Stillinger-Weber (force field) gives Hg6S2TeSe3 (P1) a transverse speed of sound in a polycrystal of 1.549 km/s and an elastic Debye temperature of 170.7 K. PBEsol predicts that Ca4Al3GaO10 (C2/m) has a transverse speed of sound in a polycrystal of 4.232 km/s and an elastic Debye temperature of 620.8 K. BEEF-vdW predicts that Ni$_{5}$Au (#123) has a transverse speed of sound in a polycrystal of 2.306 km/s and an elastic Debye temperature of 333.0 K. PBEsol gives HfTi$_{5}$In$_{2}$ (#65) a transverse speed of sound in a polycrystal of 2.935 km/s and an elastic Debye temperature of 370.0 K. PBEsol predicts that KRb3Tl2I6 (C2) has a transverse speed of sound in a polycrystal of 1.131 km/s and an elastic Debye temperature of 106.0 K. PBEsol gives Ca$_{2}$In$_{4}$S$_{7}$O (#160) a transverse speed of sound in a polycrystal of 1.622 km/s and an elastic Debye temperature of 193.8 K. PBEsol gives Ta$_{3}$Ga$_{2}$B$_{2}$ (#71) a transverse speed of sound in a polycrystal of 3.098 km/s and an elastic Debye temperature of 436.8 K. PBEsol gives TiMo (#65) a transverse speed of sound in a polycrystal of 2.430 km/s and an elastic Debye temperature of 328.8 K. r2SCAN predicts that Ag$_{3}$NbSe$_{2}$Te$_{2}$ (#35) has a transverse speed of sound in a polycrystal of 1.406 km/s and an elastic Debye temperature of 148.2 K. PBEsol predicts that InPSSe$_{3}$ (#1) has a transverse speed of sound in a polycrystal of 1.628 km/s and an elastic Debye temperature of 181.0 K. PBEsol gives Y2Se3 (C2/c) a transverse speed of sound in a polycrystal of 2.393 km/s and an elastic Debye temperature of 261.1 K. PBEsol gives BeCd$_{2}$S$_{2}$Se (#44) a transverse speed of sound in a polycrystal of 2.233 km/s and an elastic Debye temperature of 267.0 K. PBEsol predicts that InSiP (#160) has a transverse speed of sound in a polycrystal of 3.098 km/s and an elastic Debye temperature of 358.6 K. PBEsol predicts that SrYAgSSe$_{2}$ (#63) has a transverse speed of sound in a polycrystal of 2.327 km/s and an elastic Debye temperature of 269.1 K. r2SCAN gives BaSe$_{2}$S (#9) (remark: doubtful: it relaxed to a cell whose proportions differ from the given one's by over 8%) a transverse speed of sound in a polycrystal of 1.521 km/s and an elastic Debye temperature of 156.5 K. PBEsol gives BaSrPtO3 (C2/m) a transverse speed of sound in a polycrystal of 2.537 km/s and an elastic Debye temperature of 334.2 K. MACE-MPA-0 (machine-learned potential) gives Rh$_{2}$CdIn$_{3}$ (#69) a transverse speed of sound in a polycrystal of 2.248 km/s and an elastic Debye temperature of 267.3 K. PBEsol predicts that Mn$_{3}$ReGa$_{4}$Si$_{4}$ (#107) has a transverse speed of sound in a polycrystal of 4.023 km/s and an elastic Debye temperature of 570.6 K. MACE-MPA-0 (machine-learned potential) gives Li$_{3}$Lu$_{2}$ScTe$_{6}$ (#162) a transverse speed of sound in a polycrystal of 1.857 km/s and an elastic Debye temperature of 204.1 K. PET-OMAD-S (machine-learned potential) gives La$_{4}$S$_{4}$TeSe (#12) a transverse speed of sound in a polycrystal of 1.669 km/s and an elastic Debye temperature of 172.9 K. PET-OMAD-S (machine-learned potential) gives Sc$_{4}$Ni$_{3}$PtSb$_{4}$ (#215) a transverse speed of sound in a polycrystal of 2.836 km/s and an elastic Debye temperature of 351.6 K. r2SCAN predicts that Ca$_{2}$GdO$_{3}$ (#164) (remark: not the ground state) has a transverse speed of sound in a polycrystal of 3.831 km/s and an elastic Debye temperature of 524.7 K. HSE06 gives BaSrIn$_{2}$O$_{6}$ (#225) a transverse speed of sound in a polycrystal of 2.876 km/s and an elastic Debye temperature of 393.5 K. PBEsol gives KRbCl$_{2}$F$_{2}$ (#63) a transverse speed of sound in a polycrystal of 1.758 km/s and an elastic Debye temperature of 206.1 K. PBEsol predicts that Zn$_{2}$GeSiSb$_{3}$As (#1) has a transverse speed of sound in a polycrystal of 2.441 km/s and an elastic Debye temperature of 272.8 K. PET-OMAD-S (machine-learned potential) gives Zr$_{2}$SiGeO$_{8}$ (#82) a transverse speed of sound in a polycrystal of 4.044 km/s and an elastic Debye temperature of 624.0 K. PET-OMat-S (machine-learned potential) gives CsRb2KH4 (Cmmm) a transverse speed of sound in a polycrystal of 1.779 km/s and an elastic Debye temperature of 193.2 K. Stillinger-Weber (force field) gives Cd$_{3}$Hg$_{3}$S$_{2}$Se$_{4}$ (#1) a transverse speed of sound in a polycrystal of 1.990 km/s and an elastic Debye temperature of 220.7 K. GFN1-xTB (tight binding) gives Ag$_{2}$PbBr$_{4}$ (#12) (remark: doubtful: it relaxed to a cell whose proportions differ from the given one's by over 8%) a transverse speed of sound in a polycrystal of 1.205 km/s and an elastic Debye temperature of 129.9 K. PBEsol predicts that Cs$_{2}$TeCl$_{2}$Br$_{4}$ (#139) has a transverse speed of sound in a polycrystal of 1.216 km/s and an elastic Debye temperature of 123.7 K. PBEsol gives strontium carbonate (#11) a transverse speed of sound in a polycrystal of 2.723 km/s and an elastic Debye temperature of 383.9 K. Experiment gives SrCO3 (Pnma) a transverse speed of sound of 2.8 km/s (isotropic average from Brillouin elastic constants). SevenNet-0 (machine-learned potential) gives Sr$_{4}$NiPtCu$_{2}$P$_{4}$ (#44) a transverse speed of sound in a polycrystal of 2.113 km/s and an elastic Debye temperature of 255.8 K.